Calculations on rhombohedral CdHfN2 (space group R-3m) (-1.6% biaxial strain in the (0001) plane) with SCAN+rVV10 yield a volume of 12.2 Å³/atom.

Calculations on scheelite LuVO4 with HSE12s yield a computed smallest direct gap of 4.465 eV. Experimentally, LuVO4 (I41/amd) has a band gap of 3.87 eV (luminescence excitation spectra).

Calculations on CaZn2Si (space group R-3m) with DFT-PBEsol (remark: without LO-TO splitting) yield a top optical phonon of 296 cm-1.

With DFT-PBEsol, we obtain for monoclinic Y2O3 (+2.25% shear strain between [100] and [010]) an energy relative to the unstrained cell of 2.062 meV/atom and a shear stress of 2.178 GPa.

With WC, we obtain for tetragonal Cd2SnGeN4 (space group I-4) (remark: doubtful: the gap is so narrow that the bands may be crossed or inverted) a computed smallest direct gap of 0.125 eV.

With r²SCANh, we obtain for trigonal RbRhS2 (space group P-3m1) a computed smallest direct gap of 2.260 eV.

With PET-OMat-S (machine-learned potential), we obtain for triclinic Cu3AgSi2Se6 (space group P1) a bulk modulus of 59 GPa.

With DFT-HSE06, we obtain for orthorhombic YScNi2Al4 (space group Amm2) a computed band gap of 0.00 eV.

Calculations on orthorhombic WMoC2 (space group Pmm2) with HISS yield a lowest optical phonon at the zone centre (negative if imaginary) of 211.6 cm⁻¹.

Calculations on BaZrV2O8 (space group P-3m1) with DFT-r2SCAN yield a mean electron mass of 1.13 m_e.

Calculations on rhombohedral Cu3In2Te2 (space group R-3m) with DFT-r2SCAN yield a computed band gap of 0.00 eV.

Calculations on tetragonal TaAu (space group P4/nmm) with DFT-r2SCAN (remark: doubtful) yield a mean Fermi velocity of 5.512 10⁵ m/s.

Calculations on rhombohedral SrMgTl2Cl6 (space group R-3) with DFT-HSE06 yield a computed smallest direct gap of 5.410 eV, a shear modulus (Hill average) of 8.71 GPa, a Young's modulus (Hill average) of 23.35 GPa, an elastic constant C11 of 39.27 GPa, an elastic constant C12 of 22.11 GPa and an elastic constant C13 of 16.35 GPa.

With DFT-HSE06, we obtain for D022 NbAl3 (space group I4/mmm) (-1.6% biaxial strain in the (110) plane) (remark: without LO-TO splitting) a top optical phonon of 394 cm-1.

Calculations on rhombohedral TiInSeS (space group R3m) with DFT-r2SCAN yield an energy of formation of -1.07 eV/atom.

With DFT-PBEsol, we obtain for tetragonal ZrNbAs (space group P4/nmm) a volume of 17.9 Å³/atom.